crystal & symmetry & case & functional & remark & result & lab value \\
\hline
NiAu2Zn & P4mm, no. 99 & (110) surface plane, 6.0 Å slab & r²SCAN & - & density of states within about 0.2 eV of the Fermi level 0.476 states/eV per atom & - \\
Co2NiAl5 & I4mm & (100) surface, 5.9 Å film & PBEsol & - & surface energy 1.67 J/m2 & - \\
MnV2ZrO6 & R3, no. 146 & Mg dopant on a vanadium site (site 1 of 2), sublattice concentration 1/8 & r²SCAN & - & lattice constant a 5.205 Å; lattice constant c 13.96 Å; mean distance from the doped site to its 6 nearest neighbours 2.090 Å; change in volume per atom -0.327 % & - \\
UPdGa & P31m, no. 157 & neutral U vacancy, 27-atom cell, μ_i = μ_i(pure element) & r²SCAN & doubtful: it includes the strain energy of another functional's geometry & formation energy 2.05 eV & - \\
Ru3RhAl4 & P4/mmm, no. 123 & (110) surface plane, 6.3 Å slab & r²SCAN & - & surface energy 2.40 J/m2 & - \\
CaBi2O4 & C2/m, no. 12 & - & r²SCAN & - & volume 17.3 Å³/atom & - \\
LaPdBi2 & P4/nmm, no. 129 & - & HSE06 & doubtful: it includes the strain energy of another functional's geometry & formation energy -0.90 eV/atom & - \\
Hf2N & P-3m1, no. 164 & (10-10) surface plane, 13.9 Å slab & r2SCAN+SOC & - & work function 3.68 eV & - \\
TaSnPtS6 & P1, no. 1 & - & rVV10 & doubtful: it relaxed to a cell whose proportions differ from the given one's by over 8% & density of states within about 0.4 eV of the Fermi level 0.313 states/eV per atom & - \\
Ga6P2AsSb3 & P3m1, no. 156 & Ge dopant on a Sb site (site 2 of 3), sublattice concentration 1/9 & vdW-DF & doubtful: it includes the strain energy of another functional's geometry & substitution energy 0.40 eV & - \\
Hf2CN & R3m, no. 160 & neutral Hf vacancy (next to 3 C and 1 N), periodic cell with 28 atoms & r²SCAN & - & density of states within about 0.4 eV of the Fermi level 0.220 states/eV per atom & - \\
Pd3Cu2In & C2/m, no. 12 & Sn dopant on an In site, sublattice concentration 1/6 & r²SCAN & - & density of states within about 0.4 eV of the Fermi level 0.289 states/eV per atom & - \\
Ag3AuSn & Cm, no. 8 & - & PBEsol & - & density of states within about 0.4 eV of the Fermi level 0.281 states/eV per atom; shear modulus (Hill average) 27.41 GPa; Young's modulus (Hill average) 76.06 GPa; Poisson's ratio (Hill average) 0.388; longitudinal speed of sound in a polycrystal 3.544 km/s; transverse speed of sound in a polycrystal 1.519 km/s & - \\
MnSe & Pmm2, no. 25 & - & r²SCAN & - & largest spin moment on one atom 4.360 μB & - \\
Cu2SnBr6 & R-3, no. 148 & - & rVV10 & - & elastic constant C44 5.04 GPa; Poisson's ratio (Hill average) 0.310 & - \\
AgAl3 & Pmmn & (010) surface, 8.0 Å film & PET-OMAD-S (machine-learned potential) & - & surface energy 1.10 J/m2 & - \\
La3Au8In3 & C2/m & neutral Au vacancy (6-fold site), 28-atom cell, from the pure elements & WC & doubtful: it includes the strain energy of another functional's geometry & formation energy 1.00 eV & - \\
3R-ScCuO2 & - & As dopant on an O site, As doping level: 3.85% & r²SCAN & - & net spin moment of the cell 1 μB; largest spin moment on one atom 0.172 μB & - \\
MnFe2 & Fmmm, no. 69 & (001) surface plane, 6.0 Å slab & WC & - & magnetic moment 1.68 μB/atom & - \\
GaNbO4 & C2/m, no. 12 & - & r2SCAN0 & - & computed widest gap near the Fermi level 6.341 eV; computed gap between filled and empty levels 6.341 eV & - \\
Zr4PdPt3Ge4 & Pm, no. 6 & - & r²SCAN & - & mean distance from Pt to its 12 nearest neighbours 2.884 Å; mean distance from Pd to its 12 nearest neighbours 2.886 Å & - \\
Nb3S4 & P-3m1, no. 164 & two-dimensional structure, 2 layers thick & HSE03 & - & density of states within about 0.2 eV of the Fermi level 0.264 states/eV per atom & - \\
RbO8 & P4/mmm, no. 123 & neutral Li at an interstitial site, periodic cell with 36 atoms & optB88-vdW & - & density of states within about 0.4 eV of the Fermi level 0.487 states/eV per atom & - \\
CaO2 & - & (001) film, about 14 Å thick, with Ba for the outermost Ca & HISS & - & electron affinity 0.39 eV & - \\
CaSn2Se3 & C2/m, no. 12 & (010) surface plane, 6.3 Å slab & LDA & - & work function 4.99 eV & - \\
InGeTe3 & P21/m & (010) surface, 4.2 Å film & WC & - & work function 5.03 eV & - \\
ZrSe2 & P63mc & - & TASK & - & computed smallest direct gap 1.827 eV & ZrSe2 (P-3m1): smallest direct gap = 1.61 eV \\
Y4GaTeSe2 & P2/m, no. 10 & neutral Ga on the Se site (site 2 of 2), 32-atom cell, μ_i = μ_i(pure element) & r²SCAN & - & formation energy 2.86 eV & - \\
Na3CrH6 & R-3, no. 148 & Cd dopant on a Cr site, sublattice concentration 1/7 & PBEsol+DMFT & - & largest lasting moment of a d shell in the paramagnet 3.285 μB; largest instantaneous moment of a d shell 3.461 μB & - \\
MnTiF6 & Fm-3m, no. 225 & neutral He at an interstitial site, 32-atom cell, μ_i = μ_i(pure element) & HSE06 & doubtful: it includes the strain energy of another functional's geometry & formation energy 0.06 eV & - \\
Mg2CrCo3S8 & R-3m & Sn substituting for Co, 1 in 6 & BEEF-vdW & not the ground state; doubtful: it includes the strain energy of another functional's geometry & substitution energy 0.16 eV & - \\
Cu5In & Cmmm & (100) surface, 3.8 Å film & PET-OMAD-S (machine-learned potential) & - & surface energy 1.44 J/m2 & - \\